Computed values

| formula | symmetry | system | method | remark | result | lab value |
|---|---|---|---|---|---|---|
| Al₅PSb₄ | I-4, No. 82 | 4.5 GPa | PBEsol | - | average volume per atom 25.5 Å³/atom | - |
| BaAg₄Sn | F-43m, No. 216 | - | LDA | doubtful: it includes the strain energy of another functional's geometry | ΔE_f -0.21 eV/atom | - |
| C₁₄H₁₈Au₂Cl₄N₂ | C2/m, No. 12 | +0.75% isotropic strain within the (001) plane | r2SCAN+D3(BJ) | doubtful | m_h* (harmonic average over directions) 1.529 m_0 | - |
| RaMgPH | P3m1 | - | r2SCAN | - | density 5.126 g/cm3; average nearest-neighbor distance ⟨d_NN⟩ 2.264 angstrom; cell length a 4.463 angstrom; lattice parameter c 5.302 angstrom; mean distance d_avg of the 3 nearest atoms from the P site 2.609 angstrom | - |
| WAu5 | P-62m | - | r2SCAN | - | density 18.93 g/cm3; average nearest-neighbor distance ⟨d_NN⟩ 2.808 angstrom; cell length a 4.968 angstrom; lattice parameter c 4.795 angstrom; mean distance d_avg of the 12 nearest atoms from the Au site 2.896 angstrom | - |
| YAG (Y3Al5O12) | Ia-3d | - | PBEsol | - | ΔE_f -3.35 eV/atom | formation enthalpy -7177 kJ/mol (298 K, calorimetry) |
| Cd4SSe2Te | Amm2 | at 2 GPa | r2SCAN | - | calculated minimum direct band gap 0.669 eV | - |
| LaMg₅Ga₂ | Immm, No. 71 | - | WC | - | electronic DOS in a window of about ±0.2 eV centered on the Fermi energy 0.401 states/eV per atom | - |
| Ta2NbRu3 | P4/mmm | at 10 GPa | SCAN | - | electronic DOS in a window of about ±0.2 eV centered on the Fermi energy 0.666 states/eV per atom | - |
| PtPd₂Se₆ | C2/m, No. 12 | - | r2SCAN+rVV10 | - | electronic DOS in a window of about ±0.2 eV centered on the Fermi energy 0.314 states/eV per atom | - |
| PbSn₂HgSe₄ | Cmmm, No. 65 | - | HSEsol | doubtful | electronic DOS in a window of about ±0.4 eV centered on the Fermi energy 0.110 states/eV per atom | - |
| cesium tetrafluoroaurate | P4/mmm, No. 123 | - | PBEsol | - | average volume per atom 19.5 Å³/atom | - |
| Mg₂Nb₂Sc | I4/mmm, No. 139 | - | PBEsol | - | frequency of the lowest Γ-point optical mode (negative values denote imaginary frequencies) 78.85 1/cm | - |
| RuIrNi₄Si₆ | Pmm2, No. 25 | - | r2SCAN | - | density 8.020 g/cm3; average nearest-neighbor distance ⟨d_NN⟩ 2.343 angstrom; cell length a 2.930 angstrom; b 3.378 angstrom; lattice parameter c 14.57 angstrom; mean distance d_avg of the 12 nearest atoms from the Ir site 2.661 angstrom | - |
| IrCo₂Cu₂Al | Imm2, No. 44 | - | HSE06 | doubtful: it includes the strain energy of another functional's geometry | ΔE_f -0.13 eV/atom | - |
| C₁₅Bi₂O₁₅W₃ | P-1, No. 2 | 0.5 GPa | rVV10 | doubtful: the cell isn't fully relaxed | calculated minimum direct band gap 1.870 eV | - |